First-principles data

## Bi3Se4 [R-3m]
r2SCAN+rVV10 results
volume: 29.1 Å³/atom
experimental value: volume = 29.67 Å³/atom (diffraction)

## Ba2MnPt4Ga3 [P-4m2]
r2SCAN meta-GGA results
volume: 21.1 Å³/atom

## Pd6Ag5Bi [Cmmm]
r2SCAN meta-GGA results
volume: 16.6 Å³/atom

## CmZr2F12 [C2/m]
r2SCAN meta-GGA results
volume: 13.2 Å³/atom